Computed values

Th3Si2 in #127 by PBE0 => net magnetic moment μ 0.00 μ_B/atom
DyFeO3 in Pnma by B3LYP (remark: 4f moments left out) => Fe spin moment 3.92 Bohr magnetons
AsSeI in #14, lattice parameters and atomic positions from r2SCAN+rVV10 by r2SCAN0 => calculated minimum direct energy gap 2.94 eV
scheelite-type BaWO4 in I41/a by rVV10 => elastic stiffness constant C33 87.3 GPa, elastic stiffness constant C44 28.8 GPa, elastic stiffness constant C66 38.0 GPa
KI in Fm-3m, on the r2SCAN+rVV10 structure by r2SCAN with spin-orbit coupling, by independent particles and with the shift to HSE06's gap => electronic contribution to the dielectric constant 2.97; vs observed: electronic permittivity = 2.7
CsBa2SnS4Cl in #14 by r2SCANh => calculated energy band gap 3.82 eV; vs observed: CsBa2SnS4Cl (α, monoclinic): band gap = 2.6 eV
argyrodite-type Ag8SiS6 in #33 by LDA (remark: it relaxed far from the starting structure) => unit-cell parameter a 14.620 angstrom, length of lattice vector b 7.229 angstrom, length of lattice vector c 10.299 angstrom; vs observed: a = 15.058, b = 7.436, c = 10.541 Å (298 K, powder XRD, on the paper's own axes)
C15 ZrCr2 in #227 by SCAN => Cr spin moment 2.57 Bohr magnetons
Mo5Ge3 in #193 by r2SCANh => V/N 15.1 Å³ per atom
rhombohedral Bi2Se3 in #166 by SCAN => unit-cell parameter a 4.158 angstrom, length of lattice vector c 29.739 angstrom; vs observed: a = 4.143, c = 28.676 Å (tetradymite, 298 K)
Ti3SiC2 MAX phase by PBE0 => B0 208 GPa; vs observed: bulk modulus = 187 GPa (polycrystal)
ZrS3 in #11 by HSE06+D3 => highest phonon frequency as q → 0 including the nonanalytic term 557 cm⁻¹
V2GeC in P63/mmc by revPBE+D3 => V/N 11.3 Å³ per atom
cerussite (PbCO3) in #62 by HSE06 => calculated minimum direct energy gap 4.92 eV; vs observed: band gap = 4.4 eV
Li4GeS4 in #62 by rVV10 => unit-cell parameter a 14.042 angstrom, length of lattice vector b 7.737 angstrom, length of lattice vector c 6.199 angstrom; vs observed: a = 14.034, b = 7.755, c = 6.15 Å (diffraction, on the paper's own axes)
hexagonal MnPtGa by PBEsol => V/N 14.3 Å³ per atom; vs observed: volume = 15.08 Å³/atom (diffraction)
double perovskite Ca2AlNbO6 by r2SCAN+D3 => ε(0) 22.5; vs observed: static permittivity = 30 (dielectric resonator)
RhSb3 in Im-3 by r2SCAN => formation energy per atom -0.44 eV atom⁻¹; vs observed: formation enthalpy = -135.2 kJ/mol (powder, high-temperature direct synthesis calorimetry)
RbAg2SbS4 in P3221 by vdW-DF2 => formation energy per atom -0.49 eV atom⁻¹
graphite (C) in #194 by BLYP (remark: it relaxed far from the starting structure) => unit-cell parameter a 2.474 angstrom, length of lattice vector c 14.723 angstrom; vs observed: a = 2.461, c = 6.709 Å (graphite)
tetragonal GdC2 by LDA => Gd spin moment 6.78 Bohr magnetons
cubic Heusler Ni2MnGa by r2SCAN => cohesive energy (Ec) 4.22 eV atom⁻¹
altaite (PbTe) by PBE0 => B0 43 GPa; vs observed: bulk modulus = 39.8 GPa
cubic UN by vdW-DF2 => net magnetic moment μ 0.91 μ_B/atom
CaC2-type LuC2 by LAK => unit-cell parameter a 3.596 angstrom, length of lattice vector c 6.081 angstrom; vs observed: a = 3.563, c = 5.964 Å (CaC2 type, 297 K, neutron diffraction)
hcp Hf in #194 by PBE0 => V/N 22.8 Å³ per atom; vs observed: volume = 22.38 Å³/atom (diffraction)
sylvanite (AgAuTe4) by PBE0 => formation energy per atom -0.11 eV atom⁻¹
PrScO3 in #62 by r2SCAN => formation energy per atom -3.79 eV atom⁻¹
paramelaconite (Cu4O3) by r2SCANh => calculated energy band gap 1.85 eV; vs observed: Cu4O3 (I41/amd): band gap = 1.34 eV (film, UV-visible transmission)
cotunnite (PbCl2), lattice parameters and atomic positions from r2SCAN+rVV10 by QSGW with the vertex => calculated energy band gap 6.05 eV; vs observed: band gap = 4.86 eV (probably a direct gap, at an unstated temperature, from optical spectra, on microcrystals embedded in NaCl)
rutile CrO2 in P42/mnm by HSE06+D3 => calculated energy band gap 0.00 eV
Y2Mo4O15 in P21/c, on the r2SCAN structure by HSE06 with spin-orbit coupling => calculated minimum direct energy gap 4.85 eV